Compound, Space group, System, Method, Remark, Result, measured
D022 titanium trialuminide, -, "Ge substitutional on Al (site 2 of 2), 1 in 27", SCAN, -, electronic density of states near the Fermi level (within about 0.4 eV) 0.393 states/eV per atom, -
ordered Sc0.8In0.2N, "C2/m, monoclinic", "neutral Sc vacancy (site 2 of 2), 30-atom cell, from the pure elements", DFT (PBEsol), -, E_form 9.40 eV, -
MoSeTe, "P63mc, hexagonal", "two-dimensional structure, 2 layers", r2SCAN meta-GGA, -, theoretical minimum direct energy gap 0.722 eV, -
BiSbSeTe2, "C2/m, monoclinic", "two-dimensional structure, 2 layers", PBE+D3, -, theoretical minimum direct energy gap 0.546 eV, -
SrNi2Ge2, I4/mmm, -, DFT (PBE), -, lattice parameter along the a axis 4.194 Å; unit cell dimension c 10.33 Å; ρ 6.405 g cm⁻³; average nearest-neighbour interatomic distance 2.566 Å; separation of the closest pair of atoms 2.382 Å, "a = 4.16, c = 10.187 Å (ThCr2Si2-type body-centered tetragonal, X-ray powder diffraction)"
ordered Sn0.25Si0.25Ge0.5, "P31m, trigonal", -, GFN1-xTB (tight binding), -, "E_mix (ref. SnGe3 and SnSi3, both P3m1) -41.95 meV atom⁻¹", -
HfSSe, "P3m1, trigonal", "two-dimensional structure, 2 layers", DFT (PBE), -, IP 5.73 eV, -
dihafnium silicide (Hf2Si), "I4/mcm, tetragonal", "(101)-oriented surface, 10.0 Å film", DFT-LDA, -, WF 3.74 eV, -
Al2Ga2Sr, "C2/m, monoclinic", -, PW91, -, electronic density of states near the Fermi level (within about 0.4 eV) 0.257 states/eV per atom, -
Hf3Rh3Si2Ge, P3, "Ga substituting for Si (next to 3 Hf and 6 Rh), 1 in 6", DFT (PBEsol), -, lattice parameter along the a axis 6.495 Å; unit cell dimension c 3.853 Å; mean distance between the dopant and its 9 nearest neighbours 2.623 Å; relative change in volume per atom 0.630 %, -
(10-10) 2H-gallium(III) antimonide surface, -, 15.2 Å film, r2SCAN+rVV10, -, IP 4.64 eV, GaSb (F-43m): ionisation energy = 4.91 eV
HfSiC2, "R3m, rhombohedral", "Bi substitutional on Hf, under +2.25% of biaxial strain in the (0001) plane (on the ordered crystal's own axes), 1 in 7", DFT (PBE), doubtful, substitutional energy 4.22 eV, -
Mo4Ti, "I4/m, tetragonal", -, DFT (PBE), -, enthalpy of formation -0.12 eV/atom, -
(11-20) AlNbN2 surface, "P-3m1, trigonal", 7.2 Å film, DFT-LDA, -, WF 3.96 eV, -
GeBiSbTe4, -, "Ga substituting for Ge in a sheet, 1 in 4", DFT (PBEsol), -, lattice parameter along the a axis 4.213 Å; thickness t measured between outermost atomic centres 11.01 Å; mean distance between the dopant and its 3 nearest neighbours 2.763 Å; per-atom area change ΔA/A0 -0.223 %, -
ZnNa6Ge2, "C2/m, monoclinic", -, vdW-DF, doubtful: it includes the strain energy of another functional's geometry, enthalpy of formation -0.15 eV/atom, -